First-principles data

With r2SCAN, we obtain for TlBiS2 (space group R-3m) a cell volume per atom of 27 Å³ per atom. Experiment gives TlBiS2 (R-3m) a volume of 26.59 Å³/atom (295 K, diffraction).
Calculations on cubic Pt6CuLiO8 (space group #200) with r2SCAN yield a cell volume per atom of 11 Å³ per atom.
Calculations on orthorhombic yttrium(III) fluoride (YF3) (space group #63) with HSE06 yield a cell volume per atom of 12 Å³ per atom. In experiments on YF3 (Pnma), the volume is 11.95 Å³/atom (diffraction).
Calculations on tetragonal indium monobismuthide (InBi) (space group #129) with LDA yield a cell volume per atom of 28 Å³ per atom. In experiments on it, the volume is 29.88 Å³/atom (diffraction).
With r2SCAN, we obtain for orthorhombic ReCuO4Cl (space group #59) a cell volume per atom of 16 Å³ per atom.
With r²SCAN+U, we obtain for tetragonal PdMnK2F6 (space group #123) a cell volume per atom of 15 Å³ per atom.
Calculations on monoclinic CoAg3F6 (space group #12) with r²SCAN+U yield a cell volume per atom of 15 Å³ per atom.
With r²SCAN+rVV10, we obtain for trigonal nickelous hydroxide (Ni(OH)2) (space group #164) a cell volume per atom of 7 Å³ per atom. When Ni(OH)2 (P-3m1) is measured, the volume is 7.80 Å³/atom (293 K, diffraction).
With PBE, we obtain for tetragonal zinc metaphosphate (ZnP2O6) (space group #121) a cell volume per atom of 19 Å³ per atom. Experiment gives ZnP2O6 (C2/c) a volume of 11.31 Å³/atom (diffraction).
With r2SCAN, we obtain for cubic Tl3Hg3Ca2 (space group #224) a cell volume per atom of 26 Å³ per atom.
With r2SCAN, we obtain for B20 cobalt monogermanide a cell volume per atom of 12 Å³ per atom.
With r2SCAN, we obtain for tetragonal InNi2Ta2 (space group #127) a cell volume per atom of 15 Å³ per atom.
With r2SCAN, we obtain for cubic Rh3GdC (space group #221) a cell volume per atom of 14 Å³ per atom.
With PBE, we obtain for Sc2Zn3Al (space group R-3m) a cell volume per atom of 17 Å³ per atom.
Calculations on monoclinic LaAsO3 (space group #11) with r2SCAN yield a cell volume per atom of 14 Å³ per atom.
With r2SCAN, we obtain for tetragonal GaAuCl4 (space group #112) a cell volume per atom of 29 Å³ per atom.
With HSEsol, we obtain for monoclinic WICl3 (space group #12) a cell volume per atom of 29 Å³ per atom.
Calculations on rhombohedral BiAg3S2Br2 (space group #166) with r²SCAN+rVV10 yield a cell volume per atom of 23 Å³ per atom.
With PBE, we obtain for trigonal WTa4Ge3B (space group #162) a cell volume per atom of 15 Å³ per atom.
Calculations on rhombohedral La2Ca3Si10 (space group #166) with r2SCAN yield a cell volume per atom of 23 Å³ per atom.
With r²SCAN+rVV10, we obtain for TcSb2 (space group Pnnm) a cell volume per atom of 22 Å³ per atom.
Calculations on tetragonal gadolinium(III) sulfide (Gd2S3) (space group #137) with PBE yield a cell volume per atom of 23 Å³ per atom. When Gd2S3 (Pnma) is measured, the volume is 22.06 Å³/atom (293 K, diffraction).
Calculations on tetragonal BeIrLaH (space group #129) with r2SCAN yield a cell volume per atom of 16 Å³ per atom.
With r²SCAN+U, we obtain for monoclinic Cr3F7 (space group #15) a cell volume per atom of 15 Å³ per atom.
With r2SCAN, we obtain for tetragonal Ga2KF7 (space group #139) a cell volume per atom of 11 Å³ per atom.
Calculations on tetragonal PbAl2Ba5 (space group #140) (no spin) with r2SCAN yield a cell volume per atom of 43 Å³ per atom.
Calculations on orthorhombic Rh2NiScB (space group #51) with r2SCAN yield a cell volume per atom of 13 Å³ per atom.
Calculations on hexagonal Ta2SrBa3O9 (space group #194) with r2SCAN yield a cell volume per atom of 17 Å³ per atom. When it is measured, the volume is 16.34 Å³/atom (diffraction).
With r2SCAN, we obtain for triclinic MnVO7As (space group #1) a cell volume per atom of 12 Å³ per atom.
With r²SCAN+rVV10, we obtain for tetragonal ReWTa2S2 (space group #99) a cell volume per atom of 16 Å³ per atom.
With r2SCAN, we obtain for V4C2N (space group C2) a cell volume per atom of 10 Å³ per atom.
With r2SCAN, we obtain for cubic AcNa3O3 (space group #221) a cell volume per atom of 18 Å³ per atom.